Within PBEsol, the orthorhombic ytterbium(III) fluoride (010) surface (10.1 Å thick film) is found to have a work function φ of 8.30 eV.
Within PBEsol, a neutral missing carbon atom (Va_{C}) (site 1 of 6) in trigonal C6NbTa3V2 (P3m1) (48-atom supercell, elemental reference states) is found to have a formation enthalpy of 0.43 eV.
Within r2SCAN+rVV10, hexagonal Al2PdPtZr2 (P-6m2) is found to have an electronic density of states near the Fermi level (within about 0.4 eV) of 0.591 states/eV per atom.
Within HSE06, an arsenic dopant on a sulfur site (As_{S}) (site 6 of 8) in monoclinic ordered Cd0.125Zn0.875S (Pm) (substituted fraction x = 1/16) (remark: doubtful: the k-mesh, or the interpolation on it, may be too coarse) is found to have a net μ_spin per cell of 1 μ_B and a highest spin magnetic moment among all atomic sites of 0.307 μ_B.
Within r2SCAN, a neutral boron interstitial defect (B_{i}) in tetragonal Co2Ga4Mn (P4/mmm) (supercell of 28 atoms) is found to have an electronic density of states near the Fermi level (within about 0.4 eV) of 0.455 states/eV per atom and a highest spin magnetic moment among all atomic sites of 3.225 μ_B.
trigonal Al4AsGa12N13P2 (P3m1) (distant dopant pair) was studied in TM, where its electronic density of states near the Fermi level (within about 0.4 eV) equals 0.038 states/eV per atom.
Within HSE06, cubic Fe13Si3 (Pm-3m) is found to have an electronic density of states near the Fermi level (within about 0.4 eV) of 0.371 states/eV per atom, a spin polarization near EF of -34.66 % and a highest spin magnetic moment among all atomic sites of 3.046 μ_B.
monoclinic B4Cr3W (Pc) was studied in PBEsol, where its formation energy from the elements equals -0.53 eV/atom.
monoclinic C2Ni5Pd (C2) was studied in BEEF-vdW, where its electronic density of states near the Fermi level (within about 0.4 eV) equals 0.577 states/eV per atom.
Within AM05, triclinic Ba2LaO6Ru (P-1) (remark: not the ground state; doubtful: the moment doesn't fit the electron count, so bands are partly filled on this k-mesh) is found to have a highest spin magnetic moment among all atomic sites of 1.848 μ_B. Experiment gives Ba2LaO6Ru (P-1) an ordered moment of 1.96 μB (powder, for Ru, neutron diffraction).
Within PBEsol, the (100) surface of RhNi3 (Pmmn) (8.2 Å film) is found to have a surface energy γ of 2.22 J/m2.
Within rVV10, TaNbAgS4 (P3m1) is found to have a lowest zone-center optical phonon frequency (negative if imaginary) of 27.87 cm-1.
tetragonal BaGePdSi2 (I4mm) was studied in rev-vdW-DF2, where its lowest zone-center optical phonon frequency (negative if imaginary) equals 109.0 cm-1.
Within r2SCAN+D3(BJ), a 2D form of orthorhombic vanadium(IV) sulfide (VS2) (Cmce) (1L nanosheet) is found to have a highest spin magnetic moment among all atomic sites of 1.041 μ_B.
the cubic Cu2GaTi (110) surface (Fm-3m) (8.4 Å thick film) was studied in WC, where its calculated E_gap equals 0.00 eV.
Within rMS-RPBEl, the cubic Al2BIr6 (111) surface (Fm-3m) (13.6 Å thick film) is found to have a calculated E_gap of 0.00 eV.